First-principles data

tetragonal Fe<sub>7</sub>Pt in P4/mmm, #123; SevenNet-0 (machine-learned potential); bulk modulus B 210 GPa
BaSrCo4O8 in P-3; PBEsol+SOC; highest spin magnetic moment among all atomic sites 2.080 Bohr magnetons; largest orbital moment magnitude on any atom 0.093 Bohr magnetons
Fe3CoPtNi7 in Pmmm, +0.5% biaxial strain in the (001) plane; GGA-PBEsol; lattice parameter a 3.547 Å; b lattice parameter 3.590 Å; c 10.47 Å; crystal density 10.36 g/cm^3; average nearest-neighbour interatomic distance 2.468 Å; shortest Fe–neighbor distance in the first coordination shell 2.454 Å
rhombohedral Hg<sub>2</sub>STe<sub>4</sub>Zn<sub>3</sub> in R3m, #160; vdW-DF-C09; enthalpy of formation -0.23 eV/atom
monoclinic C<sub>3</sub>Lu<sub>2</sub>Mo<sub>2</sub> in C2/m, #12, -0.75% (001) biaxial strain; GGA-PBEsol; volume 13.6 Å³ per atom
rhombohedral La<sub>2</sub>MgO<sub>6</sub>Ti in R-3, #148; GGA-PBEsol; m<sub>e</sub>* 2.12 m0
SrPdSn2 in Cmcm; GGA-PBEsol; lowest zone-center optical phonon frequency (negative if imaginary) 34.22 cm-1
delta-tungsten mononitride in P-6m2, #187; LDA (remark: doubtful: it includes the strain energy of another functional's geometry); enthalpy of formation -0.53 eV/atom [expt.: formation enthalpy = -24.5 kJ/mol, or -0.127 eV/atom (δ, WC-type, 298 K)]
triclinic C<sub>22</sub>H<sub>12</sub>N<sub>2</sub>O<sub>2</sub>S in P-1, #2, at 4 gigapascals; rVV10; volume 8.5 Å³ per atom [expt.: C22H12N2O2S (P-1) at ambient pressure: volume = 10.21 Å³/atom (173 K, diffraction)]
trigonal AgBr<sub>6</sub>RbSi in P312, #149; r²SCAN (remark: without LO-TO splitting); maximum zone-center phonon frequency (no LO-TO splitting) 325 cm-1
cubic Mo<sub>15</sub>Ti in Pm-3m, #221; r2SCAN+SOC; volume 15.6 Å³ per atom
Pd4NiCuSn2 in Pmmm, +3% shear strain between [010] and [001]; r²SCAN; average DOS within approximately ±0.2 eV of the Fermi level 0.397 states/eV per atom; strain energy 2.993 meV/atom; tangential stress 2.111 GPa
PtAg in Fd-3m; r²SCAN; crystal density 15.73 g/cm^3; average nearest-neighbour interatomic distance 2.828 Å; lattice parameter a 7.998 Å; average nearest-neighbor distance at the 12-coordinate Pt site 2.828 Å
monoclinic nickel pyrovanadate in C2/c, #15; r²SCAN (remark: not the ground state); enthalpy of formation -2.05 eV/atom
monoclinic PdPt<sub>4</sub> in C2/m, #12, at 12 gigapascals; r²SCAN; volume 14.6 Å³ per atom
trigonal MgSe<sub>2</sub>Te<sub>4</sub>Zn<sub>5</sub> in P3m1, #156; r²SCAN; lattice parameter a 4.247 Å; c 21.03 Å; crystal density 5.153 g/cm^3; average nearest-neighbour interatomic distance 2.572 Å
orthorhombic Cl<sub>2</sub>Li<sub>5</sub>PS<sub>4</sub> in Amm2, #38, uniaxial [010] strain of -3%; GGA-PBEsol; maximum first-shell bond length around phosphorus 2.055 Å; avg. transverse strain ε<sub>T</sub> 0.903 %
orthorhombic Fe<sub>2</sub>MnNi<sub>4</sub> in Imm2, #44; HISS; computed energy gap 0.00 eV
TaPd in Pm-3m; EAM (force field) (remark: doubtful: the cell is unstable against strain in DFT); bulk modulus B 211 GPa
monoclinic Cu<sub>2</sub>HfScSi<sub>2</sub> in P2<sub>1</sub>/m, #11, -2.4% (100) biaxial strain; PET-OMAD-S (machine-learned potential); strain energy 13.75 meV/atom; average in-plane stress (tensile positive) -6.379 GPa
orthorhombic CoIrNiTa in Pmmm, #47; OFR2; average DOS within approximately ±0.2 eV of the Fermi level 0.461 states/eV per atom; ⟨v<sub>F</sub>⟩ 3.307 10⁵ m/s; spin polarisation near the Fermi level -57.33 %; highest spin magnetic moment among all atomic sites 0.672 Bohr magnetons
LiAg2TaSe4 in I-4; HSE06; volume 26.4 Å³ per atom
Zr5Se6Te4 in P-3m1; r2SCAN+rVV10; enthalpy of formation -1.36 eV/atom
tetragonal FeHf<sub>2</sub>PtSb<sub>2</sub> in I-42d, #122; GGA-PBEsol; volume 19.5 Å³ per atom
trigonal ClH<sub>2</sub>I<sub>3</sub>LaSc in P3m1, #156; MACE-MPA-0+D3(BJ) (machine-learned potential); enthalpy of formation -1.52 eV/atom
cubic AgAlCuSc in F-43m, #216; GGA-PBEsol; lowest zone-center optical phonon frequency (negative if imaginary) 106.8 cm-1
tetragonal CdPb<sub>3</sub>Se<sub>4</sub> in P4/mmm, #123, uniaxial [110] strain of -3%; PET-MAD-S 1.6 (machine-learned potential); volume 27.5 Å³ per atom
α-tungsten hexachloride; HSE06+D3 (remark: doubtful); hole effective mass m<sub>h</sub>* harmonically averaged over directions 4.409 m0
cubic Au<sub>4</sub>CdO<sub>8</sub>Zn in F-43m, #216; LDA (remark: doubtful: the cells may be in different spin or electronic states, so their differences needn't come from the stated change); average DOS within approximately ±0.4 eV of the Fermi level 0.885 states/eV per atom
epsilon-oxygen in C2/m, #12, at 6 gigapascals; LDA; volume 8.8 Å³ per atom
trigonal C<sub>7</sub>Ge<sub>8</sub>Si in P3m1, #156, +1.6% (0001) biaxial strain; LDA; average DOS within approximately ±0.4 eV of the Fermi level 0.239 states/eV per atom
monoclinic CCl<sub>3</sub>F<sub>3</sub>Si in C2/m, #12; r2SCAN+D3(BJ); computed energy gap 6.84 eV